Calculated properties

When SnO2 (P42/mnm) is measured, the band gap is 3.6 eV (n-type). At the PBEsol level, cassiterite (tin dioxide) (uniaxial strain ε = -3% along [001]) shows a calculated band gap of 1.08 eV.

At the PET-OMat-S (machine-learned potential) level, trigonal Fe3Co4Ni2Sn3 (P-3m1) (remark: without LO-TO splitting) shows a top optical phonon of 228 cm-1.

According to PET-OMat-S (machine-learned potential), Cd2CrO4 (I4/mmm) has a lowest optical phonon at the zone centre (negative if imaginary) of -75.65 cm⁻¹.

Experiment gives Sn (I41/amd) at ambient pressure a Poisson's ratio of 0.36 and a transverse speed of sound of 1.67 km/s (298 K). Experiment gives Sn (gray, Fd-3m) at ambient pressure a Debye temperature of 210 K (calorimetric, low-temperature limit). Experiment gives Sn (phase not stated) at ambient pressure a longitudinal speed of sound of 3.32 km/s (bulk (plate) velocity). At the PBE level, gray tin (tin) (pressure: 3 GPa) shows a Poisson's ratio (Hill average) of 0.320, a longitudinal speed of sound in a polycrystal of 3.669 km/s, a transverse speed of sound in a polycrystal of 1.889 km/s and an elastic Debye temperature of 193.9 K.

At the HSE06 level, ScAl3C3 (P63/mmc) shows a calculated band gap of 0.75 eV.

According to optB88-vdW, K2PtC2 (P-3m1) (+4.5% biaxial strain in the (11-20) plane) has a lowest optical phonon at the zone centre (negative if imaginary) of 56.98 cm⁻¹.

At the r2SCAN level, tetragonal ordered Ba0.5Sr0.5HfO3 (P4/mmm) (pressure: 4.5 GPa) (remark: doubtful) shows a volume of 13.8 Å³/atom.

At the RPBE level, a 2D sheet of PbSnS2 shows a calculated smallest direct gap of 1.556 eV.

According to PW91, tetragonal ordered Hf0.5Ti0.5O2 (P-42_1m) has a calculated smallest direct gap of 2.431 eV.

At the PET-OMat-S (machine-learned potential) level, CdHgSeTe (P3m1) shows an energy of formation of -0.33 eV/atom.

According to PBEsol, trigonal ordered GaP0.5Sb0.5 (P3m1) (pressure: 3 GPa) has a density of states within about 0.2 eV of the Fermi level of 0.044 states/eV per atom.

At the SevenNet-0 (machine-learned potential) level, orthorhombic Cs3TaNb2O9 (Cmmm) (remark: without LO-TO splitting) shows a top optical phonon of 736 cm-1.

At the LDA level, rhombohedral ordered Hf0.8Zr0.2N (R-3m) (pressure: 6 GPa) shows a density of states within about 0.2 eV of the Fermi level of 0.286 states/eV per atom.

When VS2 (P-3m1) is measured, a = 3.22 Å. According to rev-vdW-DF2, trigonal VS2 (vanadium disulfide) (P-3m1) has a density of 3.821 g/cm³, a mean distance to the nearest neighbour of 2.343 Å, a lattice constant a of 3.166 Å, a lattice constant c of 5.759 Å and a mean distance from the V site to its 6 nearest neighbours of 2.343 Å.

According to LDA, tetragonal CsKMgSe2 (P-4m2) (pressure: 4.5 GPa) has a volume of 28.6 Å³/atom.

According to optB88-vdW, Zn5SSe2Te2 (R3m) has a volume of 25.8 Å³/atom.

At the r2SCAN level, tetragonal perovskite barium titanate shows an energy relative to the Amm2 structure of 1.19 meV/atom.

At the PBEsol level, rhombohedral VBO3 (vanadium borate) (R-3c) (keeping the AlBO3 lattice) shows a density of states within about 0.2 eV of the Fermi level of 0.331 states/eV per atom and a spin polarisation near the Fermi level of 100 %.

According to PBE+D3(BJ), tetradymite-type Sb2SeTe2 ([11-20], [0001] shear strain component = +2.25%) has an energy relative to the unstrained cell of 1.467 meV/atom and a shear stress of 0.699 GPa.

At the HSEsol level, a 2D sheet of GeSb2Se4 (remark: doubtful) shows an electron affinity of 4.81 eV.

At the PBEsol level, HfTa3C4 (C2/m) (-1% biaxial strain in the (100) plane) shows a density of states within about 0.2 eV of the Fermi level of 0.277 states/eV per atom, an energy relative to the unstrained cell of 4.594 meV/atom and a mean in-plane stress, positive in tension of -6.620 GPa.

At the MACE-MPA-0 (machine-learned potential) level, rhombohedral CdMnTe2 (R-3m) shows a shear modulus (Hill average) of 18.63 GPa, a Young's modulus (Hill average) of 49.35 GPa, an elastic constant C11 of 70.09 GPa, an elastic constant C12 of 27.61 GPa, an elastic constant C13 of 37.97 GPa and an elastic constant C33 of 76.55 GPa.

At the PBE+U level, SbFeO3 (R3c) (spins ferromagnetic) shows a net moment of 1.00 μB/atom.

Experimentally, Bi2O2Se (I4/mmm) at ambient pressure has an electron mass of 0.37 m_e (along c). According to r2SCAN+D3(BJ), tetragonal Bi2O2Se (bismuth oxyselenide) (I4/mmm) (pressure: 3 GPa) has a mean electron mass of 0.18 m_e.